{"compound": "tetragonal Nd2ScSi2", "space_group": "P4/mbm", "method": "r2SCAN", "volume per atom [Å^3/atom]": 24.2}
{"compound": "Ga4BiAs3", "space_group": "P-43m", "method": "r2SCAN+rVV10", "volume per atom [Å^3/atom]": 24.6}
{"compound": "rhombohedral Ca3Lu4O9", "space_group": "R32", "method": "r2SCAN", "volume per atom [Å^3/atom]": 14.4}
{"compound": "Ca4OSe3", "space_group": "Pmn21", "method": "r2SCAN", "volume per atom [Å^3/atom]": 27.9}
{"compound": "trigonal NiGeTeO6", "space_group": "P312", "method": "r2SCAN+U", "volume per atom [Å^3/atom]": 10.6}
{"compound": "orthorhombic ZrIrGe", "space_group": "Pnma", "method": "r2SCAN", "volume per atom [Å^3/atom]": 16.8}
{"compound": "tetragonal Cr4Al", "space_group": "I4/m", "system": "NM calculation", "method": "r2SCAN", "volume per atom [Å^3/atom]": 11.8}
{"compound": "Cu3FeS4", "space_group": "I-42m", "method": "r2SCAN", "volume per atom [Å^3/atom]": 17.6}
{"compound": "orthorhombic TiW", "space_group": "Cmmm", "method": "r2SCAN", "volume per atom [Å^3/atom]": 16.0}
{"compound": "tetragonal Ho5Ni2Sb", "space_group": "I4/mcm", "method": "r2SCAN", "volume per atom [Å^3/atom]": 23.6, "measured": "volume 23.85 Å³/atom (diffraction)"}
{"compound": "MgCdZn2S4", "space_group": "I-42m", "method": "r2SCAN", "volume per atom [Å^3/atom]": 21.7}
{"compound": "orthorhombic BaCu2Ge", "space_group": "Pmmn", "method": "r2SCAN", "volume per atom [Å^3/atom]": 21.8}
{"compound": "orthorhombic SrGeSe2", "space_group": "Pmc21", "method": "r2SCAN+rVV10", "volume per atom [Å^3/atom]": 25.8}
{"compound": "ZrCoZn", "space_group": "Cmcm", "method": "r2SCAN", "volume per atom [Å^3/atom]": 15.2}
{"compound": "Cs2GeO2Se", "space_group": "P-1", "method": "r2SCAN+rVV10", "volume per atom [Å^3/atom]": 26.8}
{"compound": "monoclinic Ti5Nb", "space_group": "Cm", "method": "r2SCAN", "volume per atom [Å^3/atom]": 17.5}
{"compound": "hexagonal MnFeGa", "space_group": "P63/mmc", "method": "r2SCAN", "volume per atom [Å^3/atom]": 13.3}
{"compound": "tetragonal SO2F2", "space_group": "P41212", "method": "r2SCAN+rVV10", "volume per atom [Å^3/atom]": 14.2}
{"compound": "hexagonal Y4GeN3", "space_group": "P63/mmc", "method": "r2SCAN", "volume per atom [Å^3/atom]": 16.9}
{"compound": "monoclinic Dy3FeGe3", "space_group": "C2/m", "method": "r2SCAN+rVV10", "volume per atom [Å^3/atom]": 20.6}
{"compound": "L10 CuAu", "method": "r2SCAN", "volume per atom [Å^3/atom]": 14.5, "measured": "volume 14.39 Å³/atom (diffraction)"}
{"compound": "cubic ZnO", "space_group": "F-43m", "method": "r2SCAN", "volume per atom [Å^3/atom]": 11.8, "measured": "ZnO (P63mc): volume 11.80 Å³/atom (diffraction)"}
{"compound": "Ca3Al2As4", "space_group": "C2/c", "method": "r2SCAN+rVV10", "volume per atom [Å^3/atom]": 23.9}
{"compound": "B33 TiNi", "space_group": "Cmcm", "method": "r2SCAN", "volume per atom [Å^3/atom]": 13.5, "measured": "TiNi (P21/m): volume 13.68 Å³/atom (diffraction)"}
{"compound": "monoclinic Sc5HfN5", "space_group": "C2/m", "method": "r2SCAN", "volume per atom [Å^3/atom]": 12.5}
{"compound": "monoclinic Zn2Sn2AsP3", "space_group": "C2", "method": "r2SCAN", "volume per atom [Å^3/atom]": 23.2}
{"compound": "Sc8CN3", "space_group": "R-3m", "method": "r2SCAN", "volume per atom [Å^3/atom]": 16.3}
{"compound": "monoclinic K3AlO3", "space_group": "C2/m", "method": "r2SCAN", "volume per atom [Å^3/atom]": 17.1}
{"compound": "tetragonal Nb2Mo", "space_group": "I4/mmm", "method": "r2SCAN", "volume per atom [Å^3/atom]": 17.1}
{"compound": "orthorhombic HfZrC", "space_group": "Imma", "method": "r2SCAN", "volume per atom [Å^3/atom]": 16.9}
{"compound": "alpha-ThSi2-type LaSi2", "space_group": "I41/amd", "method": "r2SCAN", "volume per atom [Å^3/atom]": 21.9}
{"compound": "monoclinic HfTi4N4", "space_group": "C2/m", "method": "r2SCAN", "volume per atom [Å^3/atom]": 11.1}